Calculated properties

When ZrGa2-type Al2Ti ([100] axis strained uniaxially by -2.4%) is calculated with DFT-PBE (remark: without LO-TO splitting), the top zone-centre optical mode is 358 cm-1.
When C2SiTi (P3m1, No. 156) (biaxial ε∥ = -1%, (0001) plane) is calculated with DFT-PBE, the frequency of the lowest Γ-point optical mode (negative values denote imaginary frequencies) is 190.7 cm-1.
When hcp Cu is calculated with BLYP, the elastic constant C13 is 78.59 GPa, the elastic constant C33 is 214.2 GPa, the elastic constant C44 is 34.91 GPa, the isotropic Poisson ratio (VRH) is 0.358, the longitudinal sound speed in the polycrystalline material is 4.542 km s⁻¹ and the polycrystalline transverse sound velocity is 2.138 km s⁻¹. When Cu (Fm-3m) is measured, the longitudinal speed of sound is 5010 m/s (298 K, rolled) and the transverse speed of sound is 2.33 km/s (polycrystal). When Cu (fcc, Fm-3m) is measured, the Poisson's ratio is 0.34 (298 K).
When Fe3Co2Pt (P2/m) (+0.75% biaxial strain in the (001) plane) is calculated with DFT-PBE, the cell volume per atom is 12.5 Å3/atom.
When an isolated sheet of HfSe6TaZr (+0.75% equibiaxial in-plane strain) is calculated with PET-MAD-S 1.6 (machine-learned potential), the E_strained − E_unstrained is 1.235 meV per atom and the average in-plane stress (tensile positive) is 0.656 N/m.
We ran DFT-PBE on NiS (R-3m, No. 166) and found that its volumetric mass density is 5.659 g/cm3, its mean nearest-neighbour distance is 2.370 Å, its unit cell dimension a is 3.350 Å, its lattice constant c is 8.221 Å and its average of the 6 shortest interatomic distances from the Ni site is 2.370 Å. Experiment gives NiS (phase not stated) a density of 5.5 g/cm³ (298 K, hexagonal).
When Cl8HfZr (P2, No. 3) is calculated with DFT-PBE (remark: doubtful), the electron effective mass m* is 6.36 m₀.
We ran PET-MAD-S 1.6 (machine-learned potential) on Ni2Pt2GeSi3 (Pm) (at 7.5 GPa) and found that its cell volume per atom is 13.3 Å3/atom.
When O2Sn (P3_221, No. 154) is calculated with PET-OMAD-S+D3(BJ) (machine-learned potential), the cell volume per atom is 15.0 Å3/atom. Experiment gives O2Sn (P42/mnm) a volume of 11.92 Å³/atom (diffraction).
When MnO3Zn (R32, No. 155) (biaxial ε∥ = +3%, (0001) plane) is calculated with DFT-HSE06, the calculated VBM–CBM gap is 2.97 eV.
When FHK2 (P4/mmm, No. 123) (ε_biax = +3% in the (110) plane, all other strains zero) is calculated with GW (G0W0 from PBE), the calculated Eg^dir is 7.173 eV.
We ran GFN1-xTB (tight binding) on C4TaTi2V (C2/m, No. 12) and found that its bulk modulus K is 247 GPa.
We ran DFT-PBEsol on Al2BiO6Ru (R3, No. 146) (under 5 GPa) and found that its magnetic moment is 0.10 μB per atom.
We ran HSE06@PBE on rorisite (CaClF) (P4/nmm, No. 129) and found that its calculated VBM–CBM gap is 7.39 eV.
We ran DFT-PBEsol on C2N3Nb4V (P-6m2, No. 187) ([11-20] axis strained uniaxially by -1.5%) and found that its cell volume per atom is 10.4 Å3/atom.
When FeMn2Ni3 (Pmmm, No. 47) ([100] axis strained uniaxially by -1%) is calculated with DFT-PBEsol, the unit cell dimension a is 2.408 Å, the unit-cell edge length b is 3.583 Å, the lattice constant c is 7.300 Å, the volumetric mass density is 9.015 g/cm3, the mean nearest-neighbour distance is 2.403 Å and the shortest Fe–neighbor distance in the first coordination shell is 2.408 Å.
We ran PBE+D3(BJ) on AuI (P4_2/ncm, No. 138) (biaxial ε∥ = +3%, (001) plane) and found that its frequency of the lowest Γ-point optical mode (negative values denote imaginary frequencies) is 20.50 cm-1, its orientationally averaged electronic relative permittivity εr,∞ is 6.967 and its direction-averaged n(0) is 2.639.
When NbO8TiV2 (Pm, No. 6) is calculated with DFT-PBE, the volumetric mass density is 4.734 g/cm3, the mean nearest-neighbour distance is 1.932 Å, the unit cell dimension a is 4.665 Å, the unit-cell edge length b is 2.975 Å, the lattice constant c is 9.370 Å and the conventional unit cell angle β is 90.97 deg.
When AlLiY6 (P-6m2, No. 187) is calculated with PET-MAD-S 1.6 (machine-learned potential), the elastic constant C44 is 10.25 GPa.
When Nb2O5 (Cmmm, No. 65) ([001] axis strained uniaxially by +1%) is calculated with PET-OMAD-S (machine-learned potential), the cell volume per atom is 13.9 Å3/atom. In experiments on unstrained Nb2O5 (C2/c), the volume is 11.91 Å³/atom (diffraction).
When an isolated sheet of Te2Ti is calculated with DFT (LDA), the enthalpy of formation is -0.65 eV per atom.
When cubic InP (F-43m, No. 216) (biaxial ε∥ = +1.2%, (001) plane) is calculated with GFN1-xTB (tight binding) (remark: without LO-TO splitting), the top zone-centre optical mode is 328 cm-1. Experiment gives unstrained InP (zinc blende (B3), F-43m) a highest zone-centre phonon of 306.9 cm⁻¹ (confocal micro-Raman).
We ran DFT-PBE on an isolated sheet of Bi3SbTe6 and found that its calculated VBM–CBM gap is 0.82 eV.
We ran DFT-PBE on Bi2O6Zn (Pmn2_1, No. 31) ([010] axis strained uniaxially by -1.2%) and found that its longest Bi bond length in the first coordination shell is 2.213 Å and its mean lateral strain ε_lat is 0.308 %.